DFT results

At the GW (G₀W₀@LDA) level, Al₂PAs (P4̄m2) shows a computed band gap of 1.89 eV.
At the SevenNet-l3i5 (machine-learned potential) level, KLaNb₂Se₆ (P4/mmm) shows a lowest optical phonon at the zone centre (negative if imaginary) of -77.96 cm⁻¹.
At the DFT-PBE level, copper gallium sulfide (P3m1) shows a lattice constant a of 3.800 Å, a lattice constant c of 6.228 Å, a density of 4.209 g/cm³, a mean distance to the nearest neighbour of 2.270 Å, a shortest distance from S to its first shell of neighbours of 2.228 Å and a longest distance from S to its first shell of neighbours of 2.422 Å. In the lab, CuGaS2 (gallite, I-42d) shows a density of 4.35 g/cm³ (calculated from X-ray cell).
According to rigid-ion Morse (force field), SnGe₂O₆ (C222) has a volume of 19.2 Å³/atom.
According to DFT-PBE, Al₃P₂As (Imm2) (in the Ga₃P₂As lattice) (remark: doubtful) has a mean electron mass of 0.32 m_e.
According to GFN1-xTB (tight binding), In₂AlP₂As (P3m1) has an elastic constant C44 of 16.75 GPa.
According to PET-OMAD-S (machine-learned potential), ZrTi₃Si₄ (Pmmm) has a bulk modulus of 127 GPa.
According to optB88-vdW, WMoS₂Se₂ (P3m1) (biaxially strained by -1% in the (0001) plane) has a computed band gap of 0.35 eV. Measurements on WMoS2Se2 (alloy, P63/mmc) find an optical gap of 1.74 eV (nanostructure, UV-Vis absorbance).
At the DFT-r2SCAN level, InGa₂AlO₆ (R3) (remark: doubtful) shows a hole mass (harmonic mean over directions) of 1.751 m_e.
According to DFT (LDA), a freestanding sheet of CrPSe₄ (+6% equibiaxial in-plane strain) has a net moment of 0.50 μB/atom.
At the GFN1-xTB (tight binding) level, In₄P₂AsBi (R3m) shows a lowest optical phonon at the zone centre (negative if imaginary) of 12.03 cm⁻¹.
At the AM05 level, MnAu₂ (I4/mmm) (biaxially strained by +3% in the (001) plane) shows a computed band gap of 0.00 eV.
According to DFT-r2SCAN, Co₄GeSi (P6̄m2) (remark: doubtful: it includes the strain energy of another functional's geometry) has an energy of formation of -0.03 eV/atom.
According to PET-OMAD-S (machine-learned potential), SnPtCo2O4 (C2/m) has a volume of 10.8 Å³/atom.
According to LAK, hexagonal diamond silicon has a volume of 20.4 Å³/atom. Experiment gives Si (Fd-3m) a volume of 20.02 Å³/atom (298 K, diffraction).
According to DFT-r2SCAN, Ni₂SiGe (P4/mmm) has a density of states within about 0.2 eV of the Fermi level of 0.442 states/eV per atom.
At the DFT-PBEsol level, Ni₆BAs₂ (P6̄2m) shows a density of 8.818 g/cm³, a mean distance to the nearest neighbour of 2.218 Å, a lattice constant a of 6.015 Å, a lattice constant c of 3.082 Å and a mean distance from the As site to its 9 nearest neighbours of 2.400 Å.
At the DFT-r2SCAN level, Pd₃Ni₃Mn₂N₂ (P4mm) shows a net moment of 1.03 μB/atom.
According to WC, monoclinic nickel diphosphide (remark: doubtful: the gap is so narrow that the bands may be inverted) has a mean electron mass of 0.09 m_e.
At the DFT-PBE level, Zr₂Zn (I4/mmm) (remark: doubtful) shows a volume of 20.5 Å³/atom.
At the PBE+D3(BJ) level, VMo₃S₈ (Imm2) (remark: doubtful) shows a density of states within about 0.4 eV of the Fermi level of 0.244 states/eV per atom.
According to PET-OMat-S (machine-learned potential), LiCu₄PBi₂ (P4/mmm) has a volume of 21.8 Å³/atom.
At the DFT-PBEsol level, CoF2 (P42/mnm) (-4.5% biaxial strain in the (001) plane, other dimensions held) (remark: doubtful: the gap is so narrow that the bands may be crossed or inverted) shows a computed smallest direct gap of 0.224 eV.
At the DFT-PBEsol level, CsAuBr₂Cl (Cm) (+2% biaxial (100) strain at constant perpendicular cell length) shows a mean distance to the nearest neighbour of 2.699 Å, a shortest distance from Cs to its first shell of neighbours of 3.834 Å and a longest distance from Cs to its first shell of neighbours of 3.969 Å.